Calculated properties

Within PBEsol, Au<sub>6</sub>GaAlF<sub>12</sub> (gold gallium aluminum fluoride) (R-3m) (external pressure of 5 GPa) is found to have a cell length a of 6.316 Å, a unit-cell parameter c of 22.98 Å, a crystallographic density D<sub>x</sub> of 9.453 g cm⁻³, an average nearest-neighbor distance of 2.011 Å, a shortest Ga–neighbor distance in the first coordination shell of 1.882 Å and a largest Ga–ligand distance in the first coordination shell of 1.882 Å.
ordered Mg<sub>0.25</sub>Cd<sub>0.75</sub>S (R3m) (uniaxial [0001] strain of +0.8%) was studied in PBEsol, where its cell length a equals 4.085 Å, its unit-cell parameter c equals 40.35 Å, its crystallographic density D<sub>x</sub> equals 4.184 g cm⁻³, its average nearest-neighbor distance equals 2.497 Å, its shortest Mg–neighbor distance in the first coordination shell equals 2.449 Å and its largest Mg–ligand distance in the first coordination shell equals 2.473 Å.
Measurements on unstrained SrCu2Sb2 (CaBe2Ge2-type tetragonal, P4/nmm) find a = 4.516, c = 10.901 Å (300 K, powder XRD). Within r²SCAN, SrCu<sub>2</sub>Sb<sub>2</sub> (strontium copper antimonide) (P4/nmm) ((001) biaxial strain, ε = +1%) is found to have a cell length a of 4.609 Å, a unit-cell parameter c of 10.68 Å, a crystallographic density D<sub>x</sub> of 6.711 g cm⁻³, an average nearest-neighbor distance of 2.788 Å, a shortest Sr–neighbor distance in the first coordination shell of 3.422 Å and a largest Sr–ligand distance in the first coordination shell of 3.903 Å.
In experiments on unstrained MgCu2 (Fd-3m), the density is 5.76 g/cm³ (single crystal, 298 K). In experiments on unstrained MgCu2 (MgCu2 type (C15), Fd-3m), a = 7.01 Å. MgCu2 (Fd-3m) (-2.25% biaxial strain in the (111) plane) was studied in PBEsol, where its cell length a equals 6.877 Å, its crystallographic density D<sub>x</sub> equals 6.190 g cm⁻³, its average nearest-neighbor distance equals 2.550 Å, its shortest Cu–neighbor distance in the first coordination shell equals 2.399 Å, its largest Cu–ligand distance in the first coordination shell equals 2.463 Å and its ε<sub>⊥</sub> (normal to the (111) plane) equals 1.660 %.
ordered PtGe<sub>0.5</sub>Si<sub>0.5</sub> (Pmn2<sub>1</sub>) (external pressure of 10 GPa) was studied in PBEsol, where its cell length a equals 3.580 Å, its unit cell dimension b equals 5.610 Å, its unit-cell parameter c equals 5.902 Å, its crystallographic density D<sub>x</sub> equals 13.75 g cm⁻³, its average nearest-neighbor distance equals 2.443 Å and its shortest Si–neighbor distance in the first coordination shell equals 2.409 Å.
Within PBEsol, ZrTaW<sub>4</sub>N<sub>6</sub> (zirconium tantalum tungsten nitride) (P3m1) ((0001) biaxial strain, ε = +0.5%) is found to have a cell length a of 2.937 Å, a unit-cell parameter c of 16.69 Å, a crystallographic density D<sub>x</sub> of 14.54 g cm⁻³, an average nearest-neighbor distance of 2.159 Å, a shortest Ta–neighbor distance in the first coordination shell of 2.199 Å and a largest Ta–ligand distance in the first coordination shell of 2.204 Å.
ordered Ge<sub>0.2</sub>Si<sub>0.8</sub> (C2/m) was studied in PBEsol, where its cell length a equals 12.84 Å, its unit cell dimension b equals 3.874 Å, its unit-cell parameter c equals 9.483 Å, its crystallographic density D<sub>x</sub> equals 2.993 g cm⁻³, its average nearest-neighbor distance equals 2.358 Å and its β angle of the conventional unit cell equals 119.5 °.
Within rev-vdW-DF2, HfPdSe<sub>4</sub> (hafnium palladium selenide) (P2/m) ((100) biaxial strain, ε = +1%) is found to have a cell length a of 5.810 Å, a unit cell dimension b of 3.790 Å, a unit-cell parameter c of 6.231 Å, a crystallographic density D<sub>x</sub> of 7.273 g cm⁻³, an average nearest-neighbor distance of 2.592 Å and a shortest Hf–neighbor distance in the first coordination shell of 2.657 Å.
Within rev-vdW-DF2, ordered W<sub>0.25</sub>Mo<sub>0.75</sub>Te<sub>2</sub> (Pmm2) ((010) biaxial strain, ε = -0.8%) is found to have a cell length a of 3.506 Å, a unit cell dimension b of 14.13 Å, a unit-cell parameter c of 6.075 Å, a crystallographic density D<sub>x</sub> of 8.234 g cm⁻³, an average nearest-neighbor distance of 2.727 Å and a shortest Mo–neighbor distance in the first coordination shell of 2.726 Å.
As measured, unstrained Mn2Sn (B8, P63/mmc) has a = 4.39, c = 5.46 Å. Within PBE, Ni2In-type Mn<sub>2</sub>Sn (uniaxial [1-100] strain of -1%) is found to have a cell length a of 4.468 Å, a unit-cell parameter c of 5.475 Å, a crystallographic density D<sub>x</sub> of 7.957 g cm⁻³, an average nearest-neighbor distance of 2.637 Å, a shortest Mn–neighbor distance in the first coordination shell of 2.586 Å and a largest Mn–ligand distance in the first coordination shell of 2.946 Å.
Within PBE, Y4Cr3B6 (R-3m) is found to have a cell length a of 5.401 Å and a unit-cell parameter c of 21.43 Å.
Experiment gives Ba2YInSe5 (Cmc21) a = 4.252, b = 18.74, c = 13.271 Å (153 K, diffraction, on the paper's own axes). Ba<sub>2</sub>YInSe<sub>5</sub> (barium yttrium indium selenide) (Cmc2<sub>1</sub>) ((001) biaxial strain, ε = -1%) was studied in r²SCAN, where its cell length a equals 4.245 Å, its unit cell dimension b equals 18.81 Å, its unit-cell parameter c equals 13.56 Å, its crystallographic density D<sub>x</sub> equals 5.357 g cm⁻³, its average nearest-neighbor distance equals 2.809 Å and its shortest Ba–neighbor distance in the first coordination shell equals 3.273 Å.
Within PBE, Hf6Zr3Mo4Ni (P63/mmc) is found to have a cell length a of 8.734 Å and a unit-cell parameter c of 8.416 Å.
As measured, unstrained Cu (phase not stated) has a density of 8.96 g/cm³ (cubic). Within PBEsol, hcp Cu (P6<sub>3</sub>/mmc) ((0001) biaxial strain, ε = -2%) is found to have a cell length a of 2.464 Å, a unit-cell parameter c of 4.204 Å, a crystallographic density D<sub>x</sub> of 9.550 g cm⁻³, an average nearest-neighbor distance of 2.464 Å, a shortest Cu–neighbor distance in the first coordination shell of 2.464 Å and a largest Cu–ligand distance in the first coordination shell of 2.538 Å.
Ge4SSeTe2 (C2/m) (at 3 GPa) was studied in LDA, where its cell length a equals 12.97 Å, its unit cell dimension b equals 3.944 Å, its unit-cell parameter c equals 6.832 Å, its crystallographic density D<sub>x</sub> equals 6.340 g cm⁻³, its average nearest-neighbor distance equals 2.722 Å and its shortest Se–neighbor distance in the first coordination shell equals 2.733 Å.
Al<sub>3</sub>GaIn<sub>2</sub>N<sub>4</sub>P<sub>2</sub> (P1) ((001) biaxial strain, ε = +1.2%) was studied in PBE, where its cell length a equals 5.731 Å, its unit cell dimension b equals 6.107 Å, its unit-cell parameter c equals 6.066 Å, its crystallographic density D<sub>x</sub> equals 4.478 g cm⁻³, its average nearest-neighbor distance equals 2.058 Å and its shortest Ga–neighbor distance in the first coordination shell equals 1.963 Å.
As measured, Ni (cubic close-packed, Fm-3m) has a density of 8.902 g/cm³ (298 K). As measured, Ni (α, hcp, P63/mmc) has a = 2.5, c = 4.09 Å. Within PBE, hcp Ni (P63/mmc) (no spin) is found to have a cell length a of 2.476 Å, a unit-cell parameter c of 4.089 Å, a crystallographic density D<sub>x</sub> of 8.981 g cm⁻³ and an average nearest-neighbor distance of 2.476 Å.
As measured, WSi2 (P6222) has a = 4.61, c = 6.415 Å (hexagonal C40, metastable phase) and a density of 10.12 g/cm³ (CrSi2 type (C40), X-ray density). Within r²SCAN, hexagonal WSi2 (P6222) is found to have a cell length a of 4.579 Å, a unit-cell parameter c of 6.610 Å, a crystallographic density D<sub>x</sub> of 9.960 g cm⁻³ and an average nearest-neighbor distance of 2.563 Å.
In the lab, InN (hexagonal, P63mc) at ambient pressure shows a = 3.54, c = 5.705 Å. In the lab, InN (wurtzite, P63mc) at ambient pressure shows a density of 6810 kg/m³ (300 K). wurtzite InN (P6<sub>3</sub>mc) (external pressure of 3 GPa) was studied in PBE, where its cell length a equals 3.546 Å, its unit-cell parameter c equals 5.730 Å, its crystallographic density D<sub>x</sub> equals 6.855 g cm⁻³, its average nearest-neighbor distance equals 2.162 Å and its average distance from the N site to its 4 nearest neighbors equals 2.164 Å.
Measurements on unstrained Hf2S (P63/mmc) find a density of 11 g/cm³ (x-ray). Measurements on unstrained Hf2S (hexagonal, P63/mmc) find a = 3.374, c = 11.788 Å. Hf<sub>2</sub>S (hafnium sulfide) (P6<sub>3</sub>/mmc) ((0001) biaxial strain, ε = -2.4%) was studied in PBE, where its cell length a equals 3.305 Å, its unit-cell parameter c equals 12.01 Å, its crystallographic density D<sub>x</sub> equals 11.37 g cm⁻³, its average nearest-neighbor distance equals 2.625 Å, its shortest S–neighbor distance in the first coordination shell equals 2.625 Å and its largest S–ligand distance in the first coordination shell equals 2.625 Å.
V<sub>2</sub>WNb<sub>2</sub>C<sub>5</sub> (vanadium tungsten niobium carbide) (R-3m) was studied in PBEsol, where its cell length a equals 3.050 Å, its unit-cell parameter c equals 37.13 Å, its crystallographic density D<sub>x</sub> equals 8.850 g cm⁻³ and its average nearest-neighbor distance equals 2.137 Å.
Within PBEsol, GaAl4P5 (Cm) (+2% biaxial strain in the (001) plane) is found to have a cell length a of 13.07 Å, a unit cell dimension b of 3.942 Å, a unit-cell parameter c of 9.449 Å, a crystallographic density D<sub>x</sub> of 2.645 g cm⁻³, an average nearest-neighbor distance of 2.376 Å and a shortest Al–neighbor distance in the first coordination shell of 2.375 Å.
Within PBE, BInN<sub>2</sub> (P-4m2) (uniaxial [110] strain of +1.5%) is found to have a cell length a of 2.959 Å, a unit-cell parameter c of 4.683 Å, a crystallographic density D<sub>x</sub> of 6.224 g cm⁻³, an average nearest-neighbor distance of 1.796 Å, a shortest B–neighbor distance in the first coordination shell of 1.684 Å and a largest B–ligand distance in the first coordination shell of 1.684 Å.
In the lab, Na2Au (I4/mcm) shows a = 7.415, c = 5.522 Å (C16). the Na-Au compound Na<sub>2</sub>Au (I4/mcm) was studied in LDA, where its cell length a equals 7.111 Å, its unit-cell parameter c equals 5.484 Å, its crystallographic density D<sub>x</sub> equals 5.819 g cm⁻³ and its average nearest-neighbor distance equals 2.893 Å.